Computed values

| crystal | space group | observed | functional | atomic volume [Å3/atom] |
|---|---|---|---|---|
| body-centered cubic Ta | - | volume 18.06 Å³/atom (diffraction) | DFT-PBEsol | 18 |
| PtRuTa2 | I4/mmm | - | DFT (r2SCAN) | 16 |